1. Ti3NbSi8 [Cm]: PET-MAD-S 1.6 (machine-learned potential) bulk modulus 133 GPa
2. Zn3CTe [Pmmm]: PW91 N(E) within ~0.2 eV of EF 0.205 states/eV per atom
3. 1T-platinum disulfide, on the lattice of PtSe2: rev-vdW-DF2 min. optical phonon freq. at Γ (imag. as negative) 247.3 cm⁻¹
4. layered hexagonal aluminum nitride: PET-OMat-S (machine-learned potential) bulk modulus 200 GPa; vs observed: AlN (P63mc): bulk modulus = 205 GPa
5. ZnGeI6, two-dimensional (2D) nanosheet: DFT (LDA) (remark: without LO-TO splitting) top zone-centre optical mode 206 cm⁻¹
6. rocksalt yttrium antimonide [Fm-3m]: PET-OMat-S (machine-learned potential) (remark: without LO-TO splitting) top zone-centre optical mode 152 cm⁻¹
7. Ta2PAsO10 [Pm], at 10 GPa: DFT-r2SCAN calculated band gap 0.47 eV
8. orthorhombic NiGe [Pnma]: PW91 N(E) within ~0.4 eV of EF 0.343 states/eV per atom
9. AuCs [Pm-3m]: DFT-PBE volume per atom 41.7 Å³ per atom; vs observed: volume = 38.71 Å³/atom (diffraction)
10. In3AsSb2 [P3m1], +1.5% biaxial strain in the (0001) plane: DFT-PBEsol (remark: doubtful) N(E) within ~0.2 eV of EF 0.047 states/eV per atom
11. Cd3CoSe2S2 [Amm2], spins alternating (100) planes: DFT-PBE theoretical density 5.017 g/cm3, mean NN distance 2.470 Å
12. NbSn2S6 [P-3m1]: rVV10 theoretical density 4.315 g/cm3, mean NN distance 2.580 Å, lattice constant a 3.636 Å, c lattice constant 17.57 Å, mean distance between the niobium site and the 6 closest atoms 2.551 Å
13. C15 TaV2 [Fd-3m], +0.8% uniaxial strain along [111]: PET-OMat-S (machine-learned potential) strain-induced change in total energy 0.299 meV atom⁻¹, longitudinal stress in uniaxial tension (+) or compression (−) 0.773 GPa
14. ZnBC [P-6m2]: DFT-r2SCAN N(E) within ~0.2 eV of EF 0.244 states/eV per atom
15. Ru3HgC [Pm-3m]: rev-vdW-DF2 N(E) within ~0.2 eV of EF 1.361 states/eV per atom
16. ZrTaNb4N6 [C2/m], at 2.5 GPa: PET-OMat-S (machine-learned potential) volume per atom 11.1 Å³ per atom
17. Cs2Al2SO3 [R-3m]: DFT (LDA) calculated band gap 3.22 eV
18. thallium bismuth sulfide [R-3m], -2.4% uniaxial strain along [11-20]: DFT (LDA) min. optical phonon freq. at Γ (imag. as negative) 51.51 cm⁻¹
19. Sc2Zr2Al3 [P6/mmm], on the lattice of Sc2Ta2Al3: DFT-PBEsol mean NN distance 2.713 Å, mean distance between the zirconium site and the 8 closest atoms 2.866 Å
20. ordered Hg0.5Zn0.5Se [R3m], -1% biaxial strain in the (0001) plane: Stillinger-Weber (force field) volume per atom 25.0 Å³ per atom
21. InGaAl2N4 [P3m1], +3% uniaxial strain along [0001], other dimensions held: DFT-PBE (remark: doubtful) one-third of the trace of the high-frequency dielectric tensor 6.199, directionally averaged long-wavelength refractive index 2.490
22. half-Heusler ScPdSb, +2.25% biaxial strain in the (110) plane: DFT-PBE (remark: without LO-TO splitting) top zone-centre optical mode 202 cm⁻¹
23. strontium hafnate [P4/mbm]: DFT-PBEsol lattice constant a 5.719 Å, c lattice constant 4.141 Å, theoretical density 7.702 g/cm3, mean NN distance 2.177 Å, minimum distance from O to its nearest neighbors 2.070 Å, longest center-to-vertex distance in the O coordination polyhedron 2.071 Å; vs observed: SrHfO3 (perovskite): density = 7.74 g/cm³ (from unit-cell volume)
24. strontium aluminum tantalate [P4/mmm], +1.5% biaxial strain in the (001) plane: AM05 calculated direct band gap 1.626 eV
25. PdNiP [P-62m]: DFT (LDA) N(E) within ~0.2 eV of EF 0.668 states/eV per atom
26. MgZnSn2O6 [Pm], +0.5% uniaxial strain along [010]: DFT-PBEsol strain-induced change in total energy 0.065 meV atom⁻¹, longitudinal stress in uniaxial tension (+) or compression (−) 0.395 GPa
27. TaNbO5 [I4mm]: DFT-r2SCAN volume per atom 18.8 Å³ per atom
28. HfSn4S10 [P-3m1]: PBE+D3(BJ) hole conductivity effective mass (directional harmonic mean) 1.026 m_0
29. Co2PI [P-6m2]: PET-OMat-S (machine-learned potential) G_Hill 21.32 GPa, Hill-averaged Young's modulus 59.67 GPa, C11 156.9 GPa, C12 58.84 GPa, C13 74.20 GPa, C33 165.8 GPa
30. CdCoO3 [P4/mmm], at 8 GPa: PET-OMat-S (machine-learned potential) volume per atom 10.3 Å³ per atom
31. ScGaAl2O6 [P-3m1]: DFT-PBE static dielectric constant 15.3
32. ordered CuIn0.5Ga0.5O2 [P-3m1], +2.4% biaxial strain in the (0001) plane: MACE-MPA-0 (machine-learned potential) strain-induced change in total energy 9.668 meV atom⁻¹, mean in-plane stress (negative in compression) 4.770 GPa